Computed values

Within PET-OMat-S (machine-learned potential), ordered Ta0.875Nb0.125C [C2/m] ((001) biaxial strain, ε∥ = +2%, ε⊥ = 0) is found to have an energy relative to the unstrained cell of 18.92 meV/atom and a mean in-plane stress, positive in tension of 12.96 GPa.
Within PET-OMat-S (machine-learned potential), GaAlNAs [Cm] is found to have a formation energy of -0.31 eV/atom.
Within Stillinger-Weber (force field), ordered ZnS0.5Se0.5 [P3m1] ((0001)-plane biaxial strain: +3%) is found to have a volume of 22.1 Å³/atom.
ordered Si0.5Ge0.25Sn0.25 [P3m1] ((0001)-plane biaxial strain: +1.5%) was studied in GFN1-xTB (tight binding), where its energy relative to the unstrained cell equals 4.188 meV/atom and its mean in-plane stress, positive in tension equals 1.772 GPa.
Within GGA-PBE, GaIn2As3 [P3m1] is found to have a lowest optical phonon at the zone centre (negative if imaginary) of 36.85 cm⁻¹.
Within PET-MAD-S 1.6 (machine-learned potential), Li2AuSn [F-43m] (remark: without LO-TO splitting) is found to have a highest zone-center phonon frequency of 342 cm-1.
ZrTiWSi6 [P2] was studied in rev-vdW-DF2 (remark: doubtful: it includes the strain energy of another functional's geometry), where its formation energy equals -0.43 eV/atom.
ZnCdSSe [P3m1] was studied in LAK, where its volume equals 25.1 Å³/atom.
cubic perovskite TiBaO3 was studied in PET-OMat-S (machine-learned potential) (remark: without LO-TO splitting), where its highest zone-center phonon frequency equals 453 cm-1. In experiments on TiBaO3 (P4mm), the highest zone-centre phonon is 515 cm⁻¹ (single crystal, Raman).
Ir3Ru2Si10 [I4/mmm] was studied in LDA, where its theoretical band gap equals 0.00 eV.
NbVO4 [Cmmm] was studied in GGA-PBE, where its density of states within about 0.2 eV of the Fermi level equals 0.549 states/eV per atom, its spin polarisation near the Fermi level equals 82.39 % and its largest spin moment on one atom equals 1.222 μB.
VCrS4 [P2/m] ((001)-plane biaxial strain: -3%) was studied in PBE+D3(BJ) (remark: doubtful), where its density of states within about 0.4 eV of the Fermi level equals 0.484 states/eV per atom and its energy relative to the unstrained cell equals 15.00 meV/atom.